Computed values

When monoclinic K₂CeAcTe₄ [No. 10] is calculated with DFT-HSE06, the computed energy gap is 2.36 eV.
When hexagonal CsYO₂ [No. 194] is calculated with DFT-HSE06, the computed energy gap is 4.22 eV.
When AlB2-type UB₂ is calculated with DFT-r2SCAN, the computed energy gap is 0.00 eV. When it is measured, the band gap is 0 eV (a metal, no gap).
When monoclinic C₂₀H₁₆Br₂Fe₂ [No. 14] is calculated with r2SCAN+rVV10, the computed energy gap is 2.83 eV.
When half-Heusler TiRhSb [No. 216] is calculated with DFT-HSE06, the computed energy gap is 1.48 eV.
We ran DFT-HSE06 on Al12Si [Im-3] and found that its computed energy gap is 0.00 eV.
We ran r2SCAN+rVV10 on Y7InSe5 [Cmcm] and found that its computed energy gap is 0.00 eV.
When orthorhombic MoRh₂Ir [No. 38] is calculated with DFT-r2SCAN, the computed energy gap is 0.00 eV.
We ran DFT-HSE06 on HfPdAu6 [C2/m] and found that its computed energy gap is 0.00 eV.
We ran DFT-r2SCAN on LaRh3Pt2 [P6/mmm] and found that its computed energy gap is 0.00 eV.
We ran DFT-HSE06 on LaPuO2Te [I4mm] and found that its computed energy gap is 2.33 eV.
We ran DFT-HSE06 on triclinic C₈H₁₅N₃O₃S [No. 2] and found that its computed energy gap is 4.22 eV.
We ran DFT-HSE06 on monoclinic TlFe₂Cl₈ [No. 12] and found that its computed energy gap is 1.09 eV.
When monoclinic K₃Ba₂PaS₆ [No. 12] is calculated with DFT-HSE06, the computed energy gap is 3.34 eV.
We ran DFT-r2SCAN on Hf2AsN [P63/mmc] and found that its computed energy gap is 0.00 eV.
When rhombohedral Pd₆BP [No. 148] is calculated with DFT-HSE06, the computed energy gap is 0.00 eV.
We ran DFT-HSE06 on monoclinic BaV₄O₈ [No. 12] and found that its computed energy gap is 1.69 eV.
We ran DFT-r2SCAN on Mg5Pd3Ag [P63/mcm] and found that its computed energy gap is 0.00 eV.
We ran DFT-HSE06 on monoclinic Sr₂YTaO₆ [No. 12] and found that its computed energy gap is 5.35 eV. When Sr2YTaO6 (P21/c) is measured, the band gap is 4.7 eV (powder, diffuse reflectance).
When MgTi2NiPt2Zn2 [P-4m2] is calculated with DFT-r2SCAN, the computed energy gap is 0.00 eV.
We ran DFT-HSE06 on Cs2AgCrCl6 [P-3m1] and found that its computed energy gap is 3.10 eV.
When monoclinic K₃NaPa₂Se₆ [No. 12] is calculated with DFT-HSE06, the computed energy gap is 2.10 eV.
When tetragonal Ba₈AuBi₅ [No. 82] is calculated with DFT-HSE06, the computed energy gap is 1.02 eV.
When orthorhombic Pt₅Cu₆Zn [No. 71] is calculated with DFT-r2SCAN, the computed energy gap is 0.00 eV.